Within DFT (r2SCAN), SnO2 (space group P42/nmc) is found to have an electron band mass of 0.18 m₀. Measurements on SnO2 (P42/mnm) find an electron mass of 0.3 m_e (density-of-states).
NbWO5 (space group Pmmm) was studied in DFT (PBEsol) (remark: doubtful), where its ΔHf equals -2.43 eV atom⁻¹.
LaY (space group P-6m2) (+3.6% (0001) biaxial strain) was studied in PET-OMAD-S (machine-learned potential), where its cell volume per atom equals 34.1 Å³/atom.
Within rev-vdW-DF2, SnGeSb2S5 (space group R3m) is found to have a ΔHf of -0.37 eV atom⁻¹.
CoSi (space group Pmmn) was studied in DFT (r2SCAN), where its net magnetization equals 0.28 μB/atom.
body-centered cubic Al was studied in DFT (PBE), where its electronic DOS in a window of about ±0.2 eV centered on the Fermi energy equals 0.434 states/eV per atom and its structural energy difference ΔE relative to the fcc phase equals 95.63 meV atom⁻¹.
Within DFT (r2SCAN), YSc2Al3N6 (space group C2/m) (-2% (001) biaxial strain) is found to have an electron band mass of 0.37 m₀.
TaTe4 (space group P4/mcc) was studied in DFT (PBEsol), where its cell volume per atom equals 28.8 Å³/atom. Measurements on TaTe4 (P4cc) find a volume of 28.89 Å³/atom (diffraction).
Within AM05, TiOF (space group R-3m) (-0.5% biaxial strain in the (0001) plane) is found to have a net magnetization of 0.33 μB/atom.
AgIn2Sn2 (space group I4/mmm) (-1% [110] uniaxial strain) was studied in DFT (PBEsol), where its a-axis length equals 3.233 Å, its unit-cell parameter c equals 22.91 Å, its ρ_calc equals 7.974 g/cm^3, its mean NN distance equals 3.105 Å, its min. In–1NN distance equals 3.233 Å and its longest center-to-vertex distance in the In coordination polyhedron equals 3.404 Å.
Within HSE06@PBE, AlBNP (space group P3m1) (-2% (0001) biaxial strain) is found to have a calculated bandgap of 1.67 eV.
Within DFT (PBEsol), LiVF3 (space group R-3) (+0.5% (0001) biaxial strain) (remark: doubtful) is found to have a hole effective mass (harmonic mean over directions) of 6.018 m₀.
Within GFN1-xTB (tight binding), B3N2P (space group P63/mmc) (remark: doubtful: it relaxed to a cell whose proportions differ from the given one's by over 8%) is found to have a cell volume per atom of 10.8 Å³/atom.
Within SevenNet-l3i5 (machine-learned potential), LuYSi2O7 (space group C2/c) is found to have a cell volume per atom of 13.1 Å³/atom.
Cu3AsSe4 (space group I-42m) (+1.5% [100] uniaxial strain) was studied in DFT (r2SCAN), where its cell volume per atom equals 21.5 Å³/atom.
Within DFT (PBEsol), Sr2TiN2F2 (space group I4/mmm) (at 10 GPa) (remark: doubtful) is found to have an electron band mass of 0.11 m₀.
K2BaMgP2O8 (space group P-3m1) was studied in DFT (r2SCAN), where its cell volume per atom equals 13.1 Å³/atom.
ordered Cd0.25Hg0.25Zn0.5S (space group Cm) was studied in Stillinger-Weber (force field), where its cell volume per atom equals 22.2 Å³/atom.
CSiO4 (space group P21) was studied in DFT-LDA, where its calculated minimum direct band gap equals 6.251 eV.
InGaO3 (space group R-3) was studied in PBE+D3(BJ), where its cell volume per atom equals 11.5 Å³/atom. In the lab, InGaO3 (P63/mmc) shows a volume of 11.42 Å³/atom (diffraction).
WSSe (space group P-6m2) was studied in PBE+D3(BJ), where its calculated bandgap equals 0.85 eV. Experimentally, WSSe (P3m1) has an optical gap of 1.89 eV (film, 1 layer, 4 K, reflectance contrast and photoluminescence).
Within r²SCAN+SOC, β-Ag3VO4 is found to have a cell volume per atom of 15.2 Å³/atom. As measured, Ag3VO4 (C2/c) has a volume of 14.58 Å³/atom (100 K, diffraction).
Within DFT (r2SCAN), GeSi3 (space group R3m) (-1% biaxial strain in the (0001) plane) is found to have a frequency of the lowest Γ-point optical mode (negative values denote imaginary frequencies) of 100.6 cm^-1.
Within GFN1-xTB (tight binding), HfTi3O8 (space group C222) (-1.5% biaxial strain in the (100) plane) is found to have a cell volume per atom of 10.5 Å³/atom.
A sheet of SnPtS4 (+2% biaxial strain in its plane) was studied in DFT (PBE), where its E(ε) − E(0) equals 8.809 meV atom⁻¹ and its mean normal membrane stress (tension positive) equals 1.828 N/m.
Within PBE+D3(BJ), ordered AlP0.5As0.5 (space group R3m) is found to have a hole effective mass (harmonic mean over directions) of 0.275 m₀.
TiCoNiSi3 (space group R3m) (-2% (0001) biaxial strain) was studied in DFT (PBE), where its cell volume per atom equals 13.6 Å³/atom.
Cs2AuScCl6 (space group P-3m1) was studied in DFT (PBE), where its ΔHf equals -1.90 eV atom⁻¹.
Within PET-OMat-S (machine-learned potential), Ti3Ru5RhAl3 (space group P4mm) (+1.5% uniaxial strain along [100]) is found to have an E(ε) − E(0) of 2.616 meV atom⁻¹ and a uniaxial normal stress (compression negative) of 3.887 GPa.
ordered GaTe0.25Se0.25S0.5 (space group P3m1) was studied in PET-OMAD-S+D3(BJ) (machine-learned potential), where its Voigt–Reuss–Hill shear modulus equals 25.66 GPa, its Hill-averaged Young's modulus equals 62.94 GPa, its elastic modulus C11 equals 93.97 GPa, its elastic modulus C12 equals 27.17 GPa, its elastic modulus C13 equals 14.33 GPa and its elastic modulus C33 equals 58.63 GPa.
Within DFT (PBEsol), ordered NiGe0.5Si0.5 (space group Pmn21) (+1% (001) biaxial strain) is found to have a longest center-to-vertex distance in the Ge coordination polyhedron of 2.775 Å and an ε⊥ (normal to the (001) plane) of -1.122 %.
TiTaO4 (space group P-421m) (-0.75% (001) biaxial strain) was studied in DFT (r2SCAN), where its maximum site-projected spin moment equals 0.801 μ_B, its E(ε) − E(0) equals 1.610 meV atom⁻¹ and its mean biaxial stress (tension positive) equals -2.803 GPa.